Calculated properties

CmBO3 (space group P2_1/c) | r²SCAN+rVV10 | formation enthalpy: -3.16 eV/atom
Ca(OH)2·5H2O (space group P1) | r²SCAN+D3 | net magnetization: 0.00 μB/atom
BaSrSn (space group Pnma) | PBE | D_calc: 4.55 g/cm3 | decomposition energy (negative if stable): -24 meV atom⁻¹ | cohesive energy (E_coh): 2.87 eV/atom | DOS at E_F: 0.01 per eV per atom
YAuSi (space group P6_3/mmc), compare: elements | RPBE | GGA-RPBE atomic volume: 21.35 Å³/atom | RPBE formation energy: -0.822 eV/atom; vs expt.: YAuSi (P63mc): volume = 20.03 Å³/atom (diffraction)
PdIn2Te4 (space group I4/m) | r²SCAN | bulk modulus K: 21 GPa
MnFeS2 (space group Pna2_1) | r²SCAN | maximum local magnetic moment: 4.09 μB | saturation magnetisation μ_0M_s: 0.14 T | lowest energy among non-FM spin configurations, referenced to FM: -215 meV per magnetic atom
Ti2NSe (space group P6_3/mmc) | PBE | net magnetization: 0.00 μB/atom
Ba2AcTaO6 (space group I4/m) | r²SCAN | cell volume per atom: 16.8 Å³/atom
Ag5Pb2O6 (space group C2/m) | r²SCAN | D_calc: 8.04 g/cm3 | decomposition energy (negative if stable): 161 meV atom⁻¹ | cohesive energy (E_coh): 3.26 eV/atom | DOS at E_F: 0.31 per eV per atom
LuBi2O4Cl (space group P4/mmm) | r²SCAN+rVV10 | D_calc: 8.92 g/cm3 | decomposition energy (negative if stable): -66 meV atom⁻¹ | cohesive energy (E_coh): 5.08 eV/atom
1T-VSe2 | r²SCAN+rVV10 (remark: the magnetic order is undecided) | maximum local magnetic moment: 1.23 μB | saturation magnetisation μ_0M_s: 0.20 T | magnitude of the spin polarisation P at the Fermi energy: 83 % | lowest energy among non-FM spin configurations, referenced to FM: 3 meV per magnetic atom
ordered ZnTe0.75S0.25 (space group P-43m) | r²SCAN+rVV10 | lowest optical phonon frequency ω_opt(Γ): 60 cm^-1 | top of the phonon spectrum at Γ with the LO–TO correction applied: 282 cm^-1
LuSF (space group Pnma) | PBE | cell volume per atom: 19.0 Å³/atom; vs expt.: LuSF (R-3m): volume = 18.72 Å³/atom (diffraction)
ordered Rb0.5K1.5S (space group P-4m2) | HSE06 | cell volume per atom: 35.4 Å³/atom
LiFePt2 (space group Cmmm) | r²SCAN | net magnetization: 0.00 μB/atom
BiCuOS (space group P4/nmm) | r²SCANh | cell volume per atom: 15.9 Å³/atom
TlMoBr2Cl4 (space group C2) | r²SCAN+U+rVV10 | net magnetization: 0.00 μB/atom
CaTa2O5Cl2 (space group I4/mmm) | r²SCAN+rVV10 | cell volume per atom: 16.8 Å³/atom
Li3Cr5NbF18 (space group P321) | r²SCAN+U (remark: the magnetic order is undecided) | net magnetization: 0.30 μB/atom
LiTl2ScCl6 (space group Fm-3m) | r²SCAN | ion-clamped dielectric constant (r²SCAN): 3.76
Hg2SiTe4 (space group I-4) | HSE06 | theoretical direct gap E_g^dir: 1.27 eV
MnNb4N5 (space group Cmcm) | r²SCAN | maximum local magnetic moment: 3.37 μB | saturation magnetisation μ_0M_s: 0.00 T | magnitude of the spin polarisation P at the Fermi energy: 0.0 % | lowest energy among non-FM spin configurations, referenced to FM: -36 meV per magnetic atom
Cs3Co2O5 (space group C2/m) | r²SCAN+U | cell volume per atom: 20.8 Å³/atom
TlReCl6 (space group F-43m) | r²SCAN | D_calc: 4.31 g/cm3 | cohesive energy (E_coh): 3.12 eV/atom | DOS at E_F: 0.61 per eV per atom